Simulation summary

PBE0@PBE run on Ge2SSe (Pmc21, no. 26), ultrathin sheet, 1 layer finished: calculated E_g (direct) = 2.584 eV [lab value: bulk Ge2SSe (alloy, Pnma): smallest direct gap = 1.38 eV (polarised absorption and photoreflectance)]
LDA run on beta-zirconium chloronitride, ultrathin sheet, 1 layer finished: calculated E_g (direct) = 2.078 eV [lab value: bulk ZrNCl (R-3m): smallest direct gap = 3.4 eV (at an unstated temperature, by optical absorption)]
r2SCAN run on Ga2NAs(11-20) slab (P3m1, no. 156), 3.6 Å film finished: calculated E_g (direct) = 2.415 eV
PBEsol run on zinc-blende ZnSe (F-43m), (110) surface, 4.0 Å film finished: calculated E_g (direct) = 2.431 eV [lab value: bulk ZnSe (zincblende, F-43m): band gap = 2.7 eV (298 K)]
HSE06 run on α-caesium chloride (Pm-3m, no. 221) finished: calculated E_g (direct) = 6.545 eV [lab value: band gap = 8.3 eV (CsCl type, mostly low-temperature values)]
HSE06@PBE run on GeSi3 (P2/m), (001) surface, 13.5 Å film, hydrogen-capped finished: calculated E_g (direct) = 1.333 eV
PBEsol run on Zn4CdSe5(100) slab (I-4m2, no. 119), 4.1 Å film finished: calculated E_g (direct) = 2.410 eV [lab value: Cd0.2Zn0.8Se (alloy, zincblende, F-43m): band gap = 2.37 eV (film, 300 K, spectroscopic ellipsometry)]
RPBE+D3(BJ) run on B2 caesium iodide(110) slab, 15.9 Å film finished: calculated E_g (direct) = 3.657 eV [lab value: CsI (B2 (CsCl type), Pm-3m): band gap = 6.4 eV (at zero pressure)]
HSEsol run on Al2NP(11-20) slab (P3m1, no. 156), 5.2 Å film finished: calculated E_g (direct) = 2.422 eV
PBEsol run on hafnium titanate (Pc, no. 7) finished: calculated E_g (direct) = 3.004 eV
HSE06@PBE run on lithium indium disulfide(11-20) slab (R3m, no. 160), 7.5 Å film finished: calculated E_g (direct) = 3.581 eV [lab value: bulk LiInS2 (Pna21): band gap = 3.6 eV]
HSE06 run on rutile TiO2 (P42/mnm), (100) surface, 11.6 Å film finished: calculated E_g (direct) = 3.523 eV [lab value: bulk TiO2 (rutile, P42/mnm): smallest direct gap = 3.2 eV]
HSE06 run on rutile-type magnesium dihydride(001) slab, 13.5 Å film finished: calculated E_g (direct) = 4.912 eV
HSEsol run on AlIn2ScN4, (010)-cut slab, about 8 Å thick (on the ordered crystal's own axes), with As for the outermost N finished: calculated E_g (direct) = 1.897 eV
PBEsol run on γ-SnF2 (P41212), (101) surface, 8.6 Å film finished: calculated E_g (direct) = 3.601 eV
r2SCAN+rVV10 run on magnesium germanium diphosphide (Pna21, no. 33) finished: calculated E_g (direct) = 1.910 eV [lab value: MgGeP2 (sphalerite, F-43m): band gap = 2.0 eV]
LDA run on aluminium nitride (P-6m2, no. 187), ultrathin sheet, 1 layer finished: calculated E_g (direct) = 3.652 eV [lab value: AlN (F-43m): smallest direct gap = 5.93 eV (film, spectroscopic ellipsometry)]
PBEsol0 run on Al2ScInO6(001) slab (P21/c, no. 14), 5.1 Å film finished: calculated E_g (direct) = 4.450 eV
HSE06@PBE run on R-niobia finished: calculated E_g (direct) = 4.895 eV [lab value: Nb2O5 (orthorhombic T-phase, Pbam): band gap = 3.42 eV (powder, UV-vis spectroscopy)]
HSE06@PBE run on alpha-quartz germanium oxide(0001) slab, 9.5 Å film finished: calculated E_g (direct) = 5.476 eV [lab value: bulk GeO2 (hexagonal, quartz type, P3121): band gap = 6.6 eV]
LAK run on BaGeO3 (P212121), (001) surface, 19.3 Å film finished: calculated E_g (direct) = 4.115 eV
SCAN run on CaMgH4 (P21/m), (100) surface, 5.8 Å film finished: calculated E_g (direct) = 3.619 eV
PBE run on PtSeTe(11-20) slab (P3m1, no. 156), 3.9 Å film (remark: doubtful: the gap is so narrow that the bands may be crossed or inverted) finished: calculated E_g (direct) = 0.692 eV
PBE0@PBE run on α-Al2O3 (R-3c), (0001) surface, 6.6 Å film finished: calculated E_g (direct) = 7.344 eV [lab value: bulk Al2O3 (α, R-3c): band gap = 8.7 eV (single crystal)]
HSE03 run on Sb2SSeTe (R3m, no. 160), ultrathin sheet, 1 layer finished: calculated E_g (direct) = 1.251 eV
HSE03 run on ZnPbSe2 (R3m, no. 160), ultrathin sheet, 4 layers finished: calculated E_g (direct) = 1.101 eV
rSCAN run on InSc5N6(100) slab (C2/m, no. 12), 6.8 Å film finished: calculated E_g (direct) = 1.190 eV
MS2 run on SnSSe (P63mc, no. 186), ultrathin sheet, 1 layer finished: calculated E_g (direct) = 1.769 eV
r2SCAN+D3(BJ) run on Sn2S3Se (C2/m) finished: calculated E_g (direct) = 1.423 eV
PBE run on bismuth oxyselenide(101) slab (I4/mmm, no. 139), 3.7 Å film finished: calculated E_g (direct) = 1.903 eV
HSE06 run on Si2GeSn (R3m, no. 160) finished: calculated E_g (direct) = 0.563 eV
HSEsol run on GePtS2Se2 (P2/m, no. 10) finished: calculated E_g (direct) = 0.772 eV